Calculated properties

[DFT (LDA)] Al6Te3SeS2, isolated sheet: theoretical bandgap energy = 1.58 eV
[GW (G0W0 from PBEsol)] sodium niobium sulfide NaNbS2 [P6_3/mmc], ε_biax = -3.6% in the (10-10) plane: theoretical bandgap energy = 1.05 eV
[PW91] TaNb4N5 [P-6m2], +1.5% biaxial strain in the (0001) plane: theoretical bandgap energy = 0.00 eV
[HSE06@PBE] carborundum [P3m1], applied [0001]–[1-100] shear of +3.38%: theoretical bandgap energy = 2.47 eV; vs lab value: unstrained SiC (phase not stated): band gap = 2.9 eV
[PBE+D3] monoclinic indium digermanate, at a pressure of 12 GPa: theoretical bandgap energy = 2.25 eV; vs lab value: In2Ge2O7 (C2/m) at ambient pressure: band gap = 4.43 eV
[DFT-PBE] Co5Ni3Si2Ge2 [Pmm2]: theoretical bandgap energy = 0.00 eV
[DFT-PBEsol] Ga5AlAs3Sb3 [R3]: theoretical bandgap energy = 0.00 eV
[DFT-PBE] barium aluminum tin oxide BaAl2SnO6 [R32]: theoretical bandgap energy = 0.37 eV
[r2SCAN+rVV10] AuCu3-type YPd3: theoretical bandgap energy = 0.00 eV; vs lab value: band gap = 0 eV (a metal, no gap)
[HSEsol] Hf2ZrGeS8 [P-42m], at a pressure of 5 GPa: theoretical bandgap energy = 1.43 eV
[PBE0@PBE] KBe2BO3F2 [R32], input symmetry: R32, No. 155: theoretical bandgap energy = 8.83 eV; vs lab value: optical gap = 8.45 eV (UV absorption edge)
[PBE0@PBE] InGa7Te3Se5 [P3m1], applied [11-20]–[0001] shear of +1.12%: theoretical bandgap energy = 1.45 eV
[DFT-PBE] Hf3Pt2Si3 [Cmcm]: theoretical bandgap energy = 0.00 eV
[HSE06@PBE] CuAu-ordered GaP0.5As0.5: theoretical bandgap energy = 1.81 eV; vs lab value: GaP0.5As0.5 (alloy, F-43m): band gap = 2.0 eV (300 K)
[DFT-r2SCAN] ilmenite CdTiO3 [R-3]: theoretical bandgap energy = 3.52 eV; vs lab value: CdTiO3 (R-3): band gap = 4.03 eV (film, 174.85 nm, UV-Vis transmission)
[LDA (VWN)] Na2CaOF2 [P4/mmm], +1% biaxial strain in the (001) plane: theoretical bandgap energy = 1.99 eV